Simulation summary

BaZrO2Se in P4/mmm, at 2.5 GPa / r2SCAN / lowest zone-center optical phonon frequency (negative if imaginary) -120.2 cm-1
Ni5Cu3Al4 in P3m1 / SevenNet-0 (machine-learned potential) / lowest zone-center optical phonon frequency (negative if imaginary) 59.96 cm-1
ZrTiO4 in Cmmm, +1.5% uniaxial strain parallel to [001] / PET-MAD-S 1.6+D3(BJ) (machine-learned potential) / lowest zone-center optical phonon frequency (negative if imaginary) -216.8 cm-1
YAlO3 in R32, under 4 GPa / PBEsol / lowest zone-center optical phonon frequency (negative if imaginary) 121.9 cm-1 / mean clamped-ion dielectric constant 3.964 / static refractive index n(0) averaged over directions 1.991 / birefringence Δn (ne − no) -0.084; vs expt.: YAlO3 (Pnma) at ambient pressure: refractive index = 1.95 (single crystal, at 370 nm, Ce-activated), size of the birefringence = 0.017 (single crystal, at 589 nm); YAlO3 (orthorhombic distorted perovskite (Pbnm), Pnma) at ambient pressure: electronic permittivity = 3.677 (single crystal, along a, 300 K, spectroscopic ellipsometry)
HfTa5Ti4Si6 in Amm2 / SevenNet-l3i5 (machine-learned potential) / lowest zone-center optical phonon frequency (negative if imaginary) 60.53 cm-1
Cd3Zn3S5Se in P3m1 / PET-OMat-S (machine-learned potential) / lowest zone-center optical phonon frequency (negative if imaginary) 28.85 cm-1
InS in C2/m, under biaxial strain of +3% in the (010) plane, other dimensions fixed / PBE+D3(BJ) / lowest zone-center optical phonon frequency (negative if imaginary) 59.29 cm-1
4H-Cu in P6_3/mmc, +1% uniaxial strain parallel to [11-20] / LDA / lowest zone-center optical phonon frequency (negative if imaginary) 83.58 cm-1
Cu2AuAl in Fm-3m, at 7.5 GPa / EAM (force field) / lowest zone-center optical phonon frequency (negative if imaginary) 168.6 cm-1
Zr4CP4 in I4/mmm / PBEsol / lowest zone-center optical phonon frequency (negative if imaginary) 28.47 cm-1
GaP, sheet / LDA / lowest zone-center optical phonon frequency (negative if imaginary) -103.7 cm-1
SbNbSe4 in Cmmm / SevenNet-0 (machine-learned potential) / lowest zone-center optical phonon frequency (negative if imaginary) -51.64 cm-1
zircon-type ScPO4, -0.75% uniaxial strain parallel to [110] / PBEsol / lowest zone-center optical phonon frequency (negative if imaginary) 118.4 cm-1 / mean clamped-ion dielectric constant 3.844 / static refractive index n(0) averaged over directions 1.960
W2C in Pbcn, +1.6% uniaxial strain along [001] / PBEsol / lowest zone-center optical phonon frequency (negative if imaginary) 100.9 cm-1
Sc3In2N5 in I4/mmm, under biaxial strain of +1% in the (001) plane / PET-MAD-S 1.6 (machine-learned potential) / lowest zone-center optical phonon frequency (negative if imaginary) 113.2 cm-1
LuNbO4 in Cmmm / MACE-MPA-0 (machine-learned potential) / lowest zone-center optical phonon frequency (negative if imaginary) -190.1 cm-1